Computed values

According to GGA-PBEsol, TiP [P-6m2] has a volume of 15.3 Å³/atom.
As measured, BaZnTe2O7 (Ama2) has a = 5.55, b = 15.316, c = 7.31 Å (296 K, diffraction, on the paper's own axes). According to HSE, BaZnTe₂O₇ [Ama2] (biaxial ε_∥ = -2%, (001) plane) has a lattice constant a of 5.439 Å, a lattice constant b of 15.21 Å, a lattice constant c of 7.368 Å, a density of 6.209 g/cm³, a mean distance to the nearest neighbour of 1.977 Å and a shortest distance from Ba to its first shell of neighbours of 2.776 Å.
At the LDA level, GaAlPSb [Pmm2] (remark: doubtful: the gap is so narrow that the bands may be inverted) shows an electron effective mass of 0.15 m_e.
At the r²SCAN level, Sn₅S₂Te₃ [Cm] (biaxial ε_∥ = +2%, (001) plane) shows a volume of 30.6 Å³/atom.
According to HSE, Na₄BaAs₂ [R-3m] has a theoretical smallest direct gap of 1.225 eV.
According to vdW-DF3-opt2, MoPAs [Cmc2₁] has a theoretical band gap of 0.00 eV.
At the HSE level, V₂Al [I4/mmm] shows an elastic constant C13 of 102.6 GPa, an elastic constant C33 of 252.2 GPa, an elastic constant C44 of 123.2 GPa, a Poisson's ratio (Hill average) of 0.237, a longitudinal speed of sound in a polycrystal of 7.739 km/s and a transverse speed of sound in a polycrystal of 4.543 km/s.
According to GGA-PBEsol, CoPdNi₂N [P4/mmm] (remark: not the ground state) has a volume of 10.5 Å³/atom.
According to r²SCAN, TiCrSi3C5 [P3m1] has a magnetic moment of 0.20 μB/atom.
At the r²SCAN level, BaSrFe₂O₆ [Fm-3m] shows a volume of 11.8 Å³/atom.
According to HSE, MgCuP [P-62m] has a formation energy of -0.53 eV/atom.
At the r²SCAN level, Rb2CaBrClI2 [Immm] shows a formation energy of -2.18 eV/atom.
At the HSE level, MgZn₄O₅ [R3m] (remark: doubtful: it includes the strain energy of another functional's geometry) shows a formation energy of -1.76 eV/atom.
According to MACE-MPA-0 (machine-learned potential), YInO₃ [R3c] has a shear modulus (Hill average) of 57.42 GPa, a Young's modulus (Hill average) of 152.2 GPa, a highest zone-centre vibration of the computed cell of 567.3 cm⁻¹, an energy of mixing from In2O3 and Y2O3 in the R-3c structure of 12.86 meV/atom, a Poisson's ratio (Hill average) of 0.325 and a longitudinal speed of sound in a polycrystal of 6.119 km/s.
At the HSE level, Ce3YO [Pm-3m] (at 0.5 GPa) shows a volume of 23.8 Å³/atom.
According to vdW-DF2, Bi₈Te₉S₃ [Pm] has an electron effective mass of 0.25 m_e.
According to HSE06+D3, GeH₃Cl [Cmc2₁] (under an applied pressure of 1.5 GPa) has a volume of 14.6 Å³/atom.
At the vdW-DF2 level, Al₅AsSb₄ [R3m] (biaxial ε_∥ = -2.4%, (0001) plane) shows a theoretical band gap of 0.68 eV.
According to GGA-PBEsol, BaSrGeTe₅ [P1] has a formation energy of -0.82 eV/atom.
At the HSE level, La2TeSeF2 [Amm2] shows a highest zone-centre vibration of the computed cell of 302.6 cm⁻¹.
At the r²SCAN level, K₃SbTe₄ [I-43m] (remark: without LO-TO splitting) shows a highest zone-center phonon of 188 cm-1.
At the r2SCAN+rVV10 level, MnNi2 [C2/m] (remark: not the ground state) shows a formation energy of -0.20 eV/atom.
At the CAM-B3LYP level, LiIrS₂ [R-3m] shows a theoretical smallest direct gap of 5.218 eV.
Experiment gives RuS2 (Pa-3) at ambient pressure a volume of 14.72 Å³/atom (diffraction). At the LDA level, pyrite-type RuS₂ [Pa-3] (under an applied pressure of 9 GPa) shows a volume of 13.7 Å³/atom.